Computed values

At the PBEsol level, AlN2Sc (space group P-4m2, No. 115) shows a hole eff. mass (directional harmonic avg.) of 1.862 m_0.

At the r2SCAN level, loellingite As2Fe (uniaxial strain ε = +1.5% along [100]) (remark: doubtful) shows a hole eff. mass (directional harmonic avg.) of 0.689 m_0.

According to MS2, BInN2 (space group P-4m2, No. 115) has a hole eff. mass (directional harmonic avg.) of 0.317 m_0.

At the AM05 level, half-Heusler GeHfPt (space group F-43m, No. 216) (+2.4% strain along [001], no Poisson relaxation) shows a hole eff. mass (directional harmonic avg.) of 0.300 m_0.

According to PBEsol, InN2Sc (space group R3m, No. 160) (at a pressure of 2.5 GPa) (remark: doubtful) has a hole eff. mass (directional harmonic avg.) of 0.947 m_0.

At the WC level, zinc-blende AlAs (at a pressure of 1.5 GPa) shows a hole eff. mass (directional harmonic avg.) of 0.237 m_0.

According to LDA, calcite CCaO3 (space group R-3c, No. 167) (+3% strain along [0001], no Poisson relaxation) has a hole eff. mass (directional harmonic avg.) of 2.357 m_0.

According to optB86b-vdW, rock-salt SrS (space group Fm-3m) has a hole eff. mass (directional harmonic avg.) of 0.521 m_0.

At the PBEsol+D3 level, wurtzite SZn ((0001) plane strained biaxially by -2%) shows a hole eff. mass (directional harmonic avg.) of 0.434 m_0, a strain energy of 8.806 meV/atom and an average in-plane stress (tensile positive) of -3.558 GPa. Measurements on unstrained SZn (P63mc) find a hole mass of 1.4 m_e (along c, top).

At the PBEsol level, GeMg2O6Si (space group R3, No. 146) shows a hole eff. mass (directional harmonic avg.) of 2.129 m_0, a Voigt–Reuss–Hill shear modulus of 111.6 GPa, a VRH-averaged elastic modulus E of 279.8 GPa, a maximum phonon frequency at Γ (simulation cell) of 729.4 cm^-1, a mixing energy relative to MgGeO3 and MgSiO3 in the R-3 structure of 5.591 meV/atom and a Poisson's ratio (Hill) of 0.253.

At the PBEsol level, β-CN2Sr (space group R-3m, No. 166) ((0001) plane strained biaxially by -0.8%) shows a hole eff. mass (directional harmonic avg.) of 0.852 m_0, a strain energy of 0.712 meV/atom and an average in-plane stress (tensile positive) of -0.731 GPa.

At the PBEsol level, F6SiTl2 (space group Fm-3m, No. 225) (in the unit cell of K2SiF6) shows a hole eff. mass (directional harmonic avg.) of 1.005 m_0.

At the BLYP level, MgO3Si ilmenite (at a pressure of 9 GPa) (remark: doubtful) shows a hole eff. mass (directional harmonic avg.) of 2.463 m_0.

According to r2SCAN, BGaInN3 (space group Imm2, No. 44) has a hole eff. mass (directional harmonic avg.) of 0.395 m_0.

At the PBE level, GeMgO3 (space group R-3c, No. 167) (remark: doubtful) shows a hole eff. mass (directional harmonic avg.) of 1.148 m_0.

According to PBE+D3, GaB3P4 (space group P-43m) has a hole eff. mass (directional harmonic avg.) of 0.245 m_0.

According to PBE, B2NP (space group P3m1, No. 156) has a hole eff. mass (directional harmonic avg.) of 0.330 m_0.

According to BLYP, zinc-blende GeSi ((001) plane strained biaxially by -0.5%) has a hole eff. mass (directional harmonic avg.) of 0.098 m_0, a strain energy of 0.527 meV/atom and an average in-plane stress (tensile positive) of -0.671 GPa.

According to LDA, γ-GeMg2O4 ((001) plane strained biaxially by +2.25%) (remark: doubtful) has a hole eff. mass (directional harmonic avg.) of 0.896 m_0.

At the mBJ level, CNNaO (space group R3m, No. 160) ((0001) plane strained biaxially by +0.75%) shows a hole eff. mass (directional harmonic avg.) of 3.140 m_0.

According to PBEsol, dolomite C2CaMgO6 (space group R-3, No. 148) (remark: doubtful) has a hole eff. mass (directional harmonic avg.) of 3.932 m_0.

According to PBEsol, Al2AsSb (space group P-4m2, No. 115) has a hole eff. mass (directional harmonic avg.) of 0.185 m_0, a Voigt–Reuss–Hill shear modulus of 33.59 GPa, a VRH-averaged elastic modulus E of 85.29 GPa, an elastic stiffness c11 of 113.1 GPa and an elastic stiffness c12 of 25.93 GPa.

According to PBE+D4, zinc-blende BP (space group F-43m) has a hole eff. mass (directional harmonic avg.) of 0.284 m_0.

According to PBEsol, 3C-CSi (uniaxial strain ε = +1% along [001]) has a hole eff. mass (directional harmonic avg.) of 0.491 m_0, a Voigt–Reuss–Hill shear modulus of 186.1 GPa, a VRH-averaged elastic modulus E of 434.6 GPa, a strain energy of 0.991 meV/atom and a uniaxial stress σ (positive in tension) of 3.238 GPa. Measurements on unstrained CSi (3C, F-43m) find a hole mass of 0.45 m_e. Measurements on unstrained CSi (sphalerite, F-43m) find a Young's modulus of 470 GPa. Measurements on unstrained CSi (zinc blende (3C, beta), F-43m) find a shear modulus of 192 GPa (quoted earlier experiment).